First-principles data

At the GGA-PBEsol level, TaOsAgO6 in P312 shows an atomic volume of 12.4 Å^3/atom. At the r2SCAN+rVV10 level, CoSnAl2 in Cmcm shows an electronic DOS in a window of about ±0.2 eV centered on the Fermi energy of 0.388 states/eV per atom. At the PET-MAD-S 1.6 (machine-learned potential) level, HfCdMg2 in P4/mmm shows a min. optical phonon freq. at Γ (imag. as negative) of 98.95 cm^-1. At the MS2 level, InSeI in P3m1 shows a theoretical min. direct gap of 2.106 eV. According to GGA-PBEsol, Ba3RuFe2Se9 in P-3m1 has a formation energy per atom of -0.78 eV atom⁻¹. When unstrained VPt3 (phase not stated) is measured, the ordered moment is 1 μB (for V, 1.7 K, atomically ordered). According to GGA-PBEsol, TiAl3-type VPt3 ((001) in-plane biaxial strain of -2.4%) has an electronic DOS in a window of about ±0.2 eV centered on the Fermi energy of 0.867 states/eV per atom, a mean magnitude of the group velocity on the Fermi surface of 3.461 10⁵ m/s, a near-E_F spin polarization of 21.70 %, a largest on-site spin moment of 0.542 Bohr magnetons, an energy relative to the unstrained structure of 21.67 meV per atom and a mean in-plane stress σ_∥ (positive = tensile) of -10.76 GPa. At the r2SCAN+rVV10 level, FeCo3Ni in P2_1/m (lattice parameters set to FeCo3Pt values) shows a magnetic moment per atom of 1.88 μB/atom. At the rev-vdW-DF2 level, Ta2SiSeTe in P3m1 (remark: without LO-TO splitting) shows a highest optical phonon frequency at Γ of 424 cm^-1. According to HSE06, Fe5Sn2Si in Cmmm (+3% uniaxial strain along [010]) (remark: not the ground state) has a theoretical band gap of 0.00 eV. According to vdW-DF-cx, PdSn in P6/mmm (remark: doubtful) has an electronic DOS in a window of about ±0.2 eV centered on the Fermi energy of 0.581 states/eV per atom. At the HSE06+D3 level, Ga5Al3Te3Se5 in P3m1 (at 0.5 GPa) shows a lattice parameter a of 3.861 Å, a c lattice constant of 33.03 Å, a crystal density of 4.700 g/cm^3, an average nearest-neighbor distance of 2.494 Å, a shortest bond length from Te to its first coordination sphere of 2.605 Å and a longest Te–neighbour distance in the first coordination sphere of 2.606 Å. At the optPBE-vdW level, Au2ScInS4 in P222_1 shows a theoretical band gap of 1.30 eV. According to rMS-RPBEl, BaFe4InO7 in F-43m (remark: not the ground state) has an electronic DOS in a window of about ±0.4 eV centered on the Fermi energy of 0.520 states/eV per atom, a near-E_F spin polarization of -99.44 % and a largest on-site spin moment of 3.703 Bohr magnetons. According to SevenNet-0 (machine-learned potential), LaNiCuSi2 in P4/nmm has a min. optical phonon freq. at Γ (imag. as negative) of 75.48 cm^-1. At the r2SCAN+D3(BJ) level, Nb2Se9 in C2/c shows a m_e* of 0.84 mₑ. According to rMS-RPBEl, Ti6CSe2 in C2/m (remark: doubtful: it includes the strain energy of another functional's geometry) has a formation energy per atom of -0.78 eV atom⁻¹. According to GGA-PBEsol, 2H delafossite silver aluminium oxide (strained +2.4% in shear between [11-20] and [1-100]) (remark: doubtful: two programs disagree under PBEsol) has a hole eff. mass (directional harmonic avg.) of 2.324 mₑ. According to r2SCAN+D3(BJ), Mo2SnSe6 in Cm ((001)-plane biaxial strain: -2.4%, cell clamped out of plane) has an electronic DOS in a window of about ±0.2 eV centered on the Fermi energy of 0.298 states/eV per atom, an energy relative to the unstrained structure of 9.989 meV per atom and a mean in-plane stress σ_∥ (positive = tensile) of -3.037 GPa. According to SevenNet-l3i5 (machine-learned potential), WMoRuNi in Pmm2 has a formation energy per atom of 0.03 eV atom⁻¹. Experiment gives NiSe2 (Pa-3) a formation enthalpy of -108.9 kJ/mol (298 K, quoted from Gmelin's Handbook of Inorganic Chemistry). According to optB86b-vdW, nickel diselenide in Pbca (remark: doubtful: it includes the strain energy of another functional's geometry) has a formation energy per atom of -0.27 eV atom⁻¹. According to N12, LiBa2AgAs2 in P-6m2 has a compression modulus of 42 GPa. At the MACE-MPA-0 (machine-learned potential) level, CaRuO4 in I4_1/amd shows a Voigt–Reuss–Hill shear modulus of 18.76 GPa, a modulus of elasticity (Hill average) of 51.67 GPa, a Poisson's ratio ν_H in the Hill approximation of 0.377, a longitudinal wave velocity of the polycrystalline aggregate of 5.054 km/s, an isotropic aggregate V_S of 2.247 km/s and a Debye temperature Θ_D from the average sound velocity of 304.2 K. At the GGA-PBEsol level, BaSrGeAs2 in P2_1 ((001) in-plane biaxial strain of +0.75%) shows an atomic volume of 29.0 Å^3/atom. At the PET-MAD-S 1.6+D3(BJ) (machine-learned potential) level, ordered Cd0.25Hg0.5Zn0.25Te in P-4m2 shows a min. optical phonon freq. at Γ (imag. as negative) of 21.06 cm^-1. According to HSE06, PbSi7C3Ge5 in R3m (12 GPa) has an electronic DOS in a window of about ±0.4 eV centered on the Fermi energy of 0.073 states/eV per atom. At the PET-OMat-S (machine-learned potential) level, BiVO3 in R3c shows an elastic stiffness constant C44 of 42.17 GPa, a Poisson's ratio ν_H in the Hill approximation of 0.339, a longitudinal wave velocity of the polycrystalline aggregate of 4.693 km/s, an isotropic aggregate V_S of 2.316 km/s and a Debye temperature Θ_D from the average sound velocity of 329.4 K. According to PET-MAD-S 1.6 (machine-learned potential), Pb5SnS5Se in Pm (-1% uniaxial strain along [100]) has an atomic volume of 27.1 Å^3/atom. At the HSE12s level, ordered InP0.5As0.5 in P-3m1 shows a theoretical band gap of 0.00 eV. At the GGA-PBEsol level, barium metasilicate in Pm-3m (lattice parameters set to SrSiO3 values) shows a m_e* of 0.32 mₑ. According to rev-vdW-DF2, HfZrTaSe6 in P3m1 ((0001) in-plane biaxial strain of +0.5%) has an electronic DOS in a window of about ±0.2 eV centered on the Fermi energy of 0.333 states/eV per atom, an energy relative to the unstrained structure of 0.436 meV per atom and a mean in-plane stress σ_∥ (positive = tensile) of 0.648 GPa. At the MACE-MPA-0 (machine-learned potential) level, LuWN3 in C2/m (remark: doubtful: it relaxed to a cell whose proportions differ from the given one's by over 8%) shows a formation energy per atom of -1.07 eV atom⁻¹. At the GGA-PBEsol level, pyrochlore Lu2V2O7 in Fd-3m (4 GPa) shows an atomic volume of 10.7 Å^3/atom.